Calculated properties

Calculations on NiAs-type NbS (P6_3/mmc) (-3% uniaxial strain along [1-100]) with LDA yield a density of states within about 0.2 eV of the Fermi level of 0.669 states/eV per atom and a mean Fermi velocity of 5.158 10⁵ m/s.
Calculations on ReW2S6 (Cm) with vdW-DF yield a density of states within about 0.2 eV of the Fermi level of 0.566 states/eV per atom.
With PBEsol+SOC, we obtain for Ti3FeTe6 (R-3) a density of states within about 0.2 eV of the Fermi level of 0.737 states/eV per atom.
Calculations on Zr4InBi (Cmmm) (+2% biaxial strain in the (100) plane) with MVS yield a density of states within about 0.2 eV of the Fermi level of 0.576 states/eV per atom.
With HSE, we obtain for Tl2Se (P-3m1) (on the lattice of In2Se) a density of states within about 0.2 eV of the Fermi level of 0.134 states/eV per atom.
Calculations on ZrPt6Cu (P4/mmm) with HSE yield a density of states within about 0.2 eV of the Fermi level of 0.607 states/eV per atom.
Calculations on AgIn8 (I4/mmm) (at 6 GPa) with r²SCAN yield a density of states within about 0.2 eV of the Fermi level of 0.372 states/eV per atom.
Calculations on InAuAs2 (C2/m) (+1.6% biaxial strain in the (001) plane, other dimensions held) with vdW-DF2 yield a density of states within about 0.2 eV of the Fermi level of 0.251 states/eV per atom and a mean Fermi velocity of 8.205 10⁵ m/s.
Calculations on NbTa2Pt2Al4 (C222) (at 4 GPa) with HSE03 yield a density of states within about 0.2 eV of the Fermi level of 0.634 states/eV per atom.
When unstrained CrB2 (hexagonal C32 (AlB2-type), P6/mmm) is measured, the ordered moment is 0.5 μB (single crystal, for Cr, neutron scattering). Calculations on AlB2-type CrB2 (P6/mmm) (+1% biaxial strain in the (0001) plane) with r²SCAN yield a density of states within about 0.2 eV of the Fermi level of 0.312 states/eV per atom, a mean Fermi velocity of 4.169 10⁵ m/s, a spin polarisation near the Fermi level of 61.67 % and a largest spin moment on one atom of 2.045 μB.
Calculations on ZrIr2Si2 (I4/mmm) with r²SCAN yield a density of states within about 0.2 eV of the Fermi level of 0.329 states/eV per atom, a shear modulus (Hill average) of 114.6 GPa, a Young's modulus (Hill average) of 294.4 GPa, an elastic constant C11 of 380.4 GPa, an elastic constant C12 of 162.9 GPa and an elastic constant C13 of 138.7 GPa.
Calculations on rock-salt TaC (Fm-3m) (-2.4% biaxial strain in the (111) plane) with MS-B86bl yield a density of states within about 0.2 eV of the Fermi level of 0.290 states/eV per atom, a mean Fermi velocity of 10.11 10⁵ m/s, an energy relative to the unstrained cell of 27.32 meV/atom and a mean in-plane stress, positive in tension of -16.89 GPa.
With rev-vdW-DF2, we obtain for Ti3S3SeTe2 (Cm) (on the lattice of Mo3S3SeTe2) a density of states within about 0.2 eV of the Fermi level of 0.587 states/eV per atom.
With LDA, we obtain for InGa2BSb4 (R3m) (at 2 GPa) a density of states within about 0.2 eV of the Fermi level of 0.069 states/eV per atom.
In experiments on CoPt3 (Pm-3m), the ordered moment is 1.64 μB (for Co, polarized neutron diffraction). Calculations on L12 CoPt3 with PBEsol+SOC yield a density of states within about 0.2 eV of the Fermi level of 1.383 states/eV per atom, a largest spin moment on one atom of 1.845 μB and a largest orbital moment on one atom, in size of 0.057 μB.
Calculations on Bi2RuFeO6 (C2/m) with TPSS yield a density of states within about 0.2 eV of the Fermi level of 0.476 states/eV per atom, a spin polarisation near the Fermi level of -52.96 % and a largest spin moment on one atom of 3.141 μB.